{"formula": "C8H7ClO2Ru", "sg": "No. 2", "xc": "r2SCAN+D3(BJ)", "cell volume per atom [Å³/atom]": 12}
{"formula": "ordered Pd2CuIn0.5Ga0.5", "sg": "No. 139", "xc": "rev-vdW-DF2", "cell volume per atom [Å³/atom]": 15}
{"formula": "In2Te", "sg": "No. 63", "case": "at 2 GPa", "xc": "rev-vdW-DF2", "cell volume per atom [Å³/atom]": 30}
{"formula": "TaNb2W3Al2", "sg": "No. 5", "xc": "optB88-vdW", "cell volume per atom [Å³/atom]": 17}
{"formula": "ordered In0.5Al1.5NAs", "sg": "No. 8", "xc": "MACE-MPA-0 (machine-learned potential)", "remark": "doubtful: it relaxed to a cell whose proportions differ from the given one's by over 8%", "cell volume per atom [Å³/atom]": 17}
{"formula": "Ti5Rh3", "sg": "Im-3m", "xc": "PET-OMat-S (machine-learned potential)", "cell volume per atom [Å³/atom]": 15}
{"formula": "In4Ga2P5As", "sg": "No. 156", "case": "+4.5% uniaxial strain along [1-100]", "xc": "DFT (PBEsol)", "cell volume per atom [Å³/atom]": 25}
{"formula": "A15 Nb3Sn", "case": "+1.6% uniaxial strain along [001]", "experiment": "unstrained Nb3Sn (Pm-3n): volume 18.33 Å³/atom (diffraction)", "xc": "MACE-MPA-0 (machine-learned potential)", "cell volume per atom [Å³/atom]": 19}
{"formula": "BaNpO3", "sg": "Pm-3m", "xc": "TM", "cell volume per atom [Å³/atom]": 17}
{"formula": "C8H4N2", "sg": "P21/c", "experiment": "volume 11.77 Å³/atom (293 K, diffraction)", "xc": "HSE06+D3", "cell volume per atom [Å³/atom]": 11}
{"formula": "La3Pt3Bi4", "sg": "I-43d", "case": "+1% biaxial strain in the (001) plane", "xc": "PET-OMAD-S (machine-learned potential)", "cell volume per atom [Å³/atom]": 26}
{"formula": "In3GaO", "sg": "No. 221", "xc": "MACE-MPA-0 (machine-learned potential)", "cell volume per atom [Å³/atom]": 21}
{"formula": "Xe", "sg": "Im-3m", "xc": "r2SCAN+D3(BJ)", "cell volume per atom [Å³/atom]": 63}
{"formula": "NiHgC6N6", "sg": "Fm-3m", "xc": "DFT (PBEsol)", "cell volume per atom [Å³/atom]": 22}
{"formula": "Na2ScRuO6", "sg": "No. 139", "xc": "PET-OMat-S (machine-learned potential)", "cell volume per atom [Å³/atom]": 12}
{"formula": "Ti6ZnSn", "sg": "No. 123", "case": "+1.5% biaxial strain in the (001) plane", "xc": "PET-MAD-S 1.6 (machine-learned potential)", "cell volume per atom [Å³/atom]": 17}
{"formula": "Li2KAsI6", "sg": "R-3", "xc": "PBE0", "cell volume per atom [Å³/atom]": 39}
{"formula": "C8H5ClN4", "sg": "No. 2", "case": "+0.5% biaxial strain in the (001) plane", "experiment": "unstrained C8H5ClN4 (P-1): volume 11.48 Å³/atom (187 K, diffraction)", "xc": "CHGNet 0.3.0+D3(BJ) (machine-learned potential)", "cell volume per atom [Å³/atom]": 11}
{"formula": "MnWP2", "sg": "No. 194", "xc": "r2SCAN-L", "remark": "doubtful", "cell volume per atom [Å³/atom]": 14}
{"formula": "Nb3CrAl2B2", "sg": "No. 156", "xc": "DFT (PBEsol)", "cell volume per atom [Å³/atom]": 14}
{"formula": "ordered CuNbSe0.5S2.5", "sg": "No. 8", "xc": "SevenNet-0 (machine-learned potential)", "cell volume per atom [Å³/atom]": 17}
{"formula": "FePdPtAu5", "sg": "Pmm2", "xc": "DFT (PBEsol)", "remark": "not the ground state", "cell volume per atom [Å³/atom]": 16}
{"formula": "Ag2CuAl4", "sg": "No. 160", "case": "-1% biaxial strain in the (0001) plane", "xc": "DFT (PBEsol)", "cell volume per atom [Å³/atom]": 15}
{"formula": "C6H12AgN2O8", "sg": "P-1", "case": "at 8 GPa", "xc": "rVV10", "cell volume per atom [Å³/atom]": 7}